crystal  space group  system  expt.  method  result
In3P2As  P-3m1  -  -  r²SCAN  ρ_0λ along c 12.07 10⁻¹⁶ Ω m²
Cu₂PdZn₃  P4/mmm  -  -  PBEsol  ρ_0λ along c 9.764 10⁻¹⁶ Ω m²
LaCo₂B₂  I4/mmm  -3% equibiaxial strain in (001), other strain components zero  -  PBEsol  ρ_0λ along c 9.528 10⁻¹⁶ Ω m²; strain energy per atom 30.89 meV/atom; ⟨σ_∥⟩ (tension positive) -13.50 GPa
MgPt₂  P6̄2m  -  -  PBEsol  ρ_0λ along c 13.86 10⁻¹⁶ Ω m²
BaZn₂SiSn  I4mm  cell parameters taken from BaZn₂AlSn  -  PBEsol  ρ_0λ along c 49.02 10⁻¹⁶ Ω m²
Zr₃AgZn₂  P4/mmm  -  -  PBEsol  ρ_0λ along c 20.77 10⁻¹⁶ Ω m²
ScTaC₂  R3̄m  -  -  r²SCAN  ρ_0λ along c 26.91 10⁻¹⁶ Ω m²
Sr₂CaAg₃  P4/mmm  -  -  r²SCAN  ρ_0λ along c 13.31 10⁻¹⁶ Ω m²
TaCuAl₄  P4/mmm  -  -  PBEsol  ρ_0λ along c 11.49 10⁻¹⁶ Ω m²
PtAl₃  P3̄m1  -  -  r²SCAN  ρ_0λ along c 11.32 10⁻¹⁶ Ω m²
ScPdSi  P6₃/mmc  -  ScPdSi (orthorhombic TiNiSi type, Pnma): Debye temperature 354 K (calorimetric, heat capacity)  PBEsol  ρ_0λ along c 6.315 10⁻¹⁶ Ω m²; ν_H 0.296; speed of sound (longitudinal, polycrystalline) 5.923 km/s; transverse wave speed c_T in a polycrystalline solid 3.186 km/s; Debye temperature Θ_D from the average sound velocity 419.9 K
RuAgZn₂  P4/mmm  cell parameters taken from RuCuZn₂  -  r²SCAN  ρ_0λ along c 17.52 10⁻¹⁶ Ω m²